[HSE06] CrAsSe (Pca21), spins up-down-up-down: calculated energy band gap = 1.8 eV
[HSE06+D3(BJ)] TaNbW6S12Se4 (Imm2): calculated energy band gap = 0.0 eV
[RS-DDH] BeCaO2 (I-42d): calculated energy band gap = 7.6 eV
[LDA] 4H-GaSe, [1-100]–[11-20] shear strain: +3%: calculated energy band gap = 0.7 eV [observed: GaSe (P63mc): band gap = 2.3 eV (film, 3 layers, 77 K, scanning tunnelling spectroscopy)]
[r2SCAN] MgAg2SnSe4 (I-4): calculated energy band gap = 0.8 eV
[PBEsol] AuCu3Sn4 (P-3m1), -1% uniaxial strain parallel to [11-20]: calculated energy band gap = 0.0 eV
[r2SCANh] Sc4N2Te3 (Pnma), +3% [100] uniaxial strain, lateral dimensions fixed: calculated energy band gap = 1.8 eV
[HSE06] CsRbMgCrH6 (P3m1), FM: calculated energy band gap = 2.1 eV
[HSE06] BaSr3O8 (Pmm2), +1.12% shear strain between [001] and [100]: calculated energy band gap = 4.2 eV
[HSE06] Cs4TaSb3N8 (P-4): calculated energy band gap = 2.8 eV
[v2-sregTM] FeSeO (P21/c), +1.2% biaxial strain in the (100) plane: calculated energy band gap = 0.9 eV
[HSE06] Ba5AuZn4 (P4/mmm), +0.75% uniaxial strain parallel to [100]: calculated energy band gap = 0.0 eV